Measurements on CrN (Fm-3m) find a bulk modulus of 257 GPa (powder, 300 K, synchrotron X-ray diffraction in a large-volume press). rock-salt CrN was studied in PBE+D3, where its K0 equals 264 GPa. When CsGdZnTe3 (Cmcm) is measured, the band gap is 2.12 eV (orthorhombic, approximate). Within r2SCAN0, CsGdZnTe3 in Cmcm (on the r2SCAN+rVV10 structure) is found to have a computed Eg^dir of 3.03 eV. Within RPBE, L21 Co2TiAl is found to have a mean atomic volume of 12.7 Å3/atom. Within LAK, monoclinic ZnWO4 (on the r2SCAN structure) is found to have a computed Eg^dir of 3.55 eV. Within optB88-vdW, Rb2In2(Te4O10)(TeO3)2 in P-1 is found to have a computed Eg^dir of 2.97 eV. NaSi3BO8 in P-1 was studied in HSEsol, where its enthalpy of formation equals -2.84 eV per atom. Measurements on CsErZnTe3 (Cmcm) find a band gap of 2.12 eV (approximate value). Within HSE06, CsErZnTe3 in Cmcm (remark: 4f levels left out) is found to have a computed band gap of 2.16 eV. When KBr (Fm-3m) is measured, the volume is 35.69 Å³/atom (diffraction). Within PBE0, rock-salt KBr is found to have a mean atomic volume of 37.0 Å3/atom. In the lab, VNi3 (I4/mmm) shows a = 3.55 Å (TiAl3 type (DO22)). D022 VNi3 was studied in PBEsol, where its unit-cell edge length a equals 3.482 Å and its lattice parameter c equals 7.110 Å. Within rev-vdW-DF2, GdIn3 in Pm-3m is found to have a mean atomic volume of 24.9 Å3/atom. In the lab, BaMn2Sb2 (I4/mmm) shows a band gap of 0.41 eV (tetragonal ThCr2Si2-type, four-probe electrical resistivity). Within r2SCAN0, BaMn2Sb2 in I4/mmm is found to have a computed Eg^dir of 1.95 eV. Within revPBE, GdRh2Si2 in I4/mmm (remark: in its own antiferromagnetic order) is found to have a magnetization M of 0.00 μ_B/atom.